DFT (PBE) gives Lu2 O3 in R-3, #148 (remark: doubtful) a calculated band gap of 3.77 eV. In the lab, Lu2 O3 (Ia-3) shows a band gap of 5.5 eV.
DFT-LDA gives Bi1 Fe2 O6 Sc1 in R3, #146 a calculated band gap of 0.00 eV.
RPBE+D3 predicts that ordered Ga1.5Al0.5O3 in Cm, #8 has a calculated band gap of 2.70 eV. Measurements on Ga1.5Al0.5O3 (alloy, monoclinic beta, C2/m) find a band gap of 5.15 eV (film, XPS energy loss onset).
GW (G0W0@PBE) predicts that NaCl-type CsI has a calculated band gap of 5.87 eV. In experiments on CsI (Pm-3m), the band gap is 6.4 eV.
MS2 predicts that Al2PAs in R3m (+1% uniaxial strain along [0001], other dimensions held) has a calculated band gap of 1.73 eV.
PBE0@PBE predicts that Ag1 Au1 F4 in I4/mcm, #140 (biaxial ε∥ = +2%, (001) plane) has a calculated band gap of 3.88 eV.
HSE06@PBE gives ordered AlAs0.5Sb0.5 in R3m, #160 (shear strain of +2.25% between the [1-100] and [0001] directions) a calculated band gap of 0.95 eV.
DFT-LDA gives Ga3AlAs4 in P3m1 a calculated band gap of 0.62 eV. Experimentally, Ga0.75Al0.25As (alloy, F-43m) has a band gap of 1.81 eV (film, 300 K, direct, reflectivity).
DFT (PBEsol) predicts that ordered Sn0.5Si0.5Se2 in Cmmm, #65 (in the unit cell of SnGeSe4) has a calculated band gap of 0.00 eV.
PBE0@PBE predicts that Cd2 Mg1 Se4 Sn1 in Pmm2, #25 has a calculated band gap of 2.11 eV.
HSE06@PBE gives BaPbZr2O6 in Pmm2 (-3% biaxial strain in the (001) plane) a calculated band gap of 4.93 eV.
DFT (PBE) predicts that beta-Cu2P2O7 in C2/m, #12 (under 3 GPa) has a calculated band gap of 0.00 eV.
DFT-LDA gives C4 Ge2 Si3 Sn3 in P3m1, #156 (under 20 GPa) a calculated band gap of 0.00 eV.
WC predicts that As2 Ba1 Ni2 in C2/m, #12 has a calculated band gap of 0.00 eV. In the lab, As2 Ba1 Ni2 (C2/m) shows a band gap of 0 eV (a metal, no gap).
GW (G0W0@PBE) predicts that wurtzite SiC (biaxial ε∥ = -1%, (11-20) plane) has a calculated band gap of 3.05 eV. Experimentally, unstrained SiC (2H, P63mc) has a band gap of 3.3 eV.
DFT (PBEsol) predicts that C2 Cr1 Ti1 in P4/mmm, #123 (remark: doubtful) has a calculated band gap of 0.00 eV.